revPBE run on BaSrRu2O6 (space group Amm2) finished: mean atomic volume = 13.2 A^3/atom
DFT-LDA run on AgCoCuSn (space group F-43m, cubic) (remark: doubtful) finished: mean atomic volume = 14.4 A^3/atom
PBE+D3(BJ) run on Ba3Ge2 (space group P43212, tetragonal) finished: elastic modulus C33 = 58.16 GPa, elastic modulus C44 = 21.48 GPa, ν_VRH = 0.271, polycrystalline longitudinal sound velocity = 3.112 km s⁻¹, aggregate shear-wave velocity V_S = 1.744 km s⁻¹, Debye temperature from elastic wave velocities = 176.9 K
DFT (PBE) run on zincblende HgTe (remark: doubtful) finished: polycrystalline longitudinal sound velocity = 2.630 km s⁻¹, aggregate shear-wave velocity V_S = 1.299 km s⁻¹, Debye temperature from elastic wave velocities = 130.3 K [experimental value: longitudinal speed of sound 2.76 km/s (298 K), Debye temperature 142 K (sphalerite, 0 K)]
DFT (PBEsol) run on Ga2O3 (space group Pbcn) finished: mean atomic volume = 9.5 A^3/atom [experimental value: Ga2O3 (C2/m): volume 10.44 Å³/atom (273 K, diffraction)]
DFT (PBEsol) run on NbW3O8 (space group Cmmm) finished: electronic density of states near the Fermi level (within about 0.4 eV) = 0.322 states/eV per atom
AM05 run on Sr2HfSnO6 (space group C2/m) (remark: doubtful) finished: directionally averaged hole effective mass (harmonic mean) = 2.056 mₑ
DFT (PBEsol) run on Li2O (space group Fm-3m), -1.6% biaxial strain in the (111) plane (remark: without LO-TO splitting) finished: highest-frequency Γ mode without LO–TO splitting = 553 cm^-1 [experimental value: unstrained Li2O (antifluorite, Fm-3m): highest zone-centre phonon 520 cm⁻¹ (powder, Raman spectroscopy)]
DFT (r2SCAN) run on ordered Ge0.75Si0.25O2 (space group Cmmm, orthorhombic), +1.5% biaxial strain in the (001) plane finished: effective mass of electrons = 0.30 mₑ
PBE+U run on NaNi5F12 (space group Cmmm) finished: formation energy per atom = -2.31 eV atom⁻¹
SevenNet-0 (machine-learned potential) run on LaO6V2Y (space group Pmn21, orthorhombic) finished: bulk modulus K = 154 GPa
MS2 run on ordered Ge0.5Si2.5N4 (space group Pm, monoclinic), -1% biaxial strain in the (010) plane finished: effective mass of electrons = 0.47 mₑ